DFT results

cubic In3N4Y in #221, carbon incorporated on the nitrogen sublattice (next to 6 In), 6.25% C; r2SCAN meta-GGA; electronic density of states near the Fermi level (within about 0.4 eV): 0.163 states/eV per atom
tetragonal NiSi2Ti in #123, neutral antisite silicon on the nickel sublattice, 32-atom cell, from the pure elements; DFT (PBE) (remark: doubtful: it includes the strain energy of another functional's geometry); formation energy E_f: 1.3 eV
antimonselite (antimony selenide); PET-OMat-S+D3(BJ) (machine-learned potential); atomic volume: 26 Å^3/atom [lab value: volume 27.09 Å³/atom (diffraction)]
trigonal CaCd2P2(11-20) surface in #164, 4.3 Å film; r2SCAN meta-GGA; calculated E_gap: 1.4 eV [lab value: bulk CaCd2P2 (P-3m1): band gap 1.58 eV (powder, photoluminescence)]
indium nitride(11-20) surface, 10.6 Å film; DFT (PBE); CBM depth below vacuum: 4.9 eV [lab value: InN (P63mc): electron affinity 5.8 eV]
trigonal MoSeTe in #164, isolated sheet, 4 layers; HSE06@PBE; calculated lowest direct bandgap: 1.865 eV
rhombohedral AlN2Sc in #166; DFT (PBE); atomic volume: 10 Å^3/atom
HfSSe, isolated sheet; DFT (PBE); calculated widest DOS gap near the Fermi level E_F: 0.735 eV; calculated HOMO-LUMO gap: 0.735 eV
tetragonal AuCoMoTi in #99; DFT (PBE) (remark: without LO-TO splitting); highest optical phonon frequency at Γ: 262 1/cm
triclinic AlIn5O12W in #1; MACE-MPA-0+D3(BJ) (machine-learned potential); G_H: 61.11 GPa; VRH Young's modulus: 163.2 GPa; highest phonon frequency at q = 0 for the cell used in the calculation: 824.6 1/cm; formation energy referenced to the R-3 phases of Al6WO12 and In6WO12: 22.32 meV/atom; Voigt-Reuss-Hill Poisson ratio ν_VRH: 0.335; polycrystalline longitudinal sound velocity: 5.908 km/s
orthorhombic GeO4Sn in #65, neutral tin vacancy defect, 24-atom cell; r²SCAN+D3(BJ)-ATM; total spin magnetic moment of the cell: 4 Bohr magnetons; largest on-site spin moment: 0.733 Bohr magnetons
tetragonal Pb5SeTe4 in #139, antimony incorporated on the lead sublattice (next to 1 Se and 5 Te), 10% Sb; PBE0 (remark: doubtful); total spin magnetic moment of the cell: 0.000 Bohr magnetons; largest on-site spin moment: 0.000 Bohr magnetons
tetragonal As4HfMg2Si in #82, indium incorporated on the silicon sublattice, 1 in 4; HSE06 hybrid DFT; calculated widest DOS gap near the Fermi level E_F: 1.206 eV; calculated HOMO-LUMO gap: 0.000 eV; largest on-site spin moment: 0.107 Bohr magnetons
hexagonal SSeZn2(10-10) surface in #186, 10.1 Å film; DFT-LDA; VBM depth below vacuum: 5.6 eV
Ga2TeSe in P-6m2; PBE+D3 (remark: doubtful: it includes the strain energy of another functional's geometry); E_form: -0.5 eV/atom
orthorhombic Mo2Nb in #69; SevenNet-0 (machine-learned potential); lowest optical phonon frequency at Γ (imaginary shown as negative): 80.47 1/cm